Simulation summary

| Formula | Space group | System | experiment | Functional | Remark | Result |
|---|---|---|---|---|---|---|
| PtS | P42/mmc | ε_[001] = -0.75%, uniaxial | - | PBE | - | effective mass of electrons 1.03 m_e |
| Ge2STe | R3m | +1.5% biaxial strain in the (0001) plane, other dimensions held | - | rev-vdW-DF2 | - | mean distance to the closest neighbouring atom 2.727 Å; minimum first-shell distance around S 2.624 Å; longest S bond length in the first coordination shell 2.624 Å |
| B2 TiRu | - | biaxially strained by +1% in the (001) plane | unstrained TiRu (Pm-3m): volume = 14.42 Å³/atom (diffraction) | MACE-MPA-0 (machine-learned potential) | - | mean atomic volume 14.8 Å³ per atom |
| Ca3PCl3 | Pm-3m | -3% biaxial strain in the (001) plane | - | HSE06@PBE | - | theoretical minimum direct band gap 2.661 eV |
| marcasite-type FeSe2 | - | ε_[001] = +1%, uniaxial | unstrained FeSe2 (Pnnm): volume = 16.48 Å³/atom (50 K, diffraction) | PBEsol | - | mean atomic volume 16.0 Å³ per atom |
| Ti2NbCN2 | I4mm | - | - | PBEsol | - | ab-plane ρ × λ 6.182 10⁻¹⁶ Ω m²; ρ_0λ along c 16.92 10⁻¹⁶ Ω m²; ν_H 0.235; v_L (polycrystal) 9.305 km s⁻¹; aggregate shear-wave velocity V_S 5.478 km s⁻¹; Debye characteristic temperature from elastic data 840.6 K |
| SiGe | P3m1 | - | - | HSE06 | - | theoretical minimum direct band gap 1.773 eV |
| CoAl5 | P2/m | - | - | EAM (force field) | - | mean atomic volume 15.6 Å³ per atom |
| ZrMo2 Laves phase | - | - | - | PBE+rVV10L | - | mean density of states in a window of roughly ±0.2 eV centred on E_F 0.556 states/eV per atom |
| ordered In0.25Ga0.25Al0.5N | I-4 | - | - | PBEsol | doubtful | orientationally averaged effective hole mass (harmonic average) 0.507 m_e |
| alpha-KHF2 | - | at a pressure of 4 GPa | KHF2 (I4/mcm) at ambient pressure: highest zone-centre phonon = 1450 cm⁻¹ (infrared absorption between 90 and 293 K) | PET-OMAD-S (machine-learned potential) | without LO-TO splitting | maximum zone-center phonon frequency (no LO-TO splitting) 1718 cm^-1 |
| MgCN2 | R-3m | +2.4% biaxial (0001) strain at constant perpendicular cell length | - | PBEsol | - | theoretical minimum direct band gap 4.335 eV |
| SrB6 | Pm-3m | - | Debye temperature = 889 K | PBEsol | - | v_L (polycrystal) 9.310 km s⁻¹; aggregate shear-wave velocity V_S 5.676 km s⁻¹; Debye characteristic temperature from elastic data 855.7 K |
| cubic ZnTe | - | at a pressure of 1 GPa | ZnTe (F-43m) at ambient pressure: band gap = 2.26 eV (bulk) | PW91 | - | theoretical bandgap 1.38 eV |
| RuIr | R-3m | on the lattice of RuNi | - | PBEsol | - | mean distance to the closest neighbouring atom 2.557 Å; mean distance d_avg of the 12 nearest atoms from the Ir site 2.572 Å |
| SrAg5 | P6/mmm | - | volume = 21.47 Å³/atom (diffraction) | PBEsol | - | mean atomic volume 20.8 Å³ per atom |
| MgSb2 | I4/mcm | - | - | LDA | - | lowest zone-centre optic mode frequency (negative when imaginary) -41.10 cm^-1 |
| RhCuAl2 | P3m1 | - | - | PBEsol | - | Fermi velocity averaged over the Fermi surface 5.600 10⁵ m/s; G_H 50.98 GPa; Young's modulus (Voigt–Reuss–Hill average) 136.0 GPa; elastic tensor component C11 205.3 GPa; elastic tensor component C12 93.54 GPa; elastic tensor component C13 93.00 GPa |
| TiNiSi | F-43m | at a pressure of 5 GPa | - | HSE06 | - | theoretical bandgap 1.06 eV |
| Tl3TaO4 | I-43m | - | - | r2SCAN | - | mean atomic volume 20.2 Å³ per atom |
| cuprite Cu2O | - | at a pressure of 8 GPa | Cu2O (Pn-3m) at ambient pressure: volume = 12.97 Å³/atom (diffraction) | rigid-ion Morse (force field) | - | mean atomic volume 12.2 Å³ per atom |
| PbGaSnH | P3m1 | - | - | r2SCAN | - | lowest zone-centre optic mode frequency (negative when imaginary) -74.46 cm^-1 |
| gray tin (Sn) | - | - | - | PW91 | - | mean density of states in a window of roughly ±0.2 eV centred on E_F 0.083 states/eV per atom |
| Pd | Fm-3m | at 20 GPa | - | r2SCAN | - | EPC constant λ 0.329; electronic mean free path at room temperature 9.957 nm |